Simulation summary

Experiment gives Cs2PtI6 (Fm-3m) a volume of 38.59 Å³/atom (diffraction).
Task: estimate the GGA-PBE result for Cs2PtI6 in Fm-3m.
Answer: mean atomic volume 46.1 Å3/atom

Q: What does MACE-MPA-0 (machine-learned potential) give for Zn4La2C2AsP in P4mm?
A: The mean atomic volume is 18.7 Å3/atom.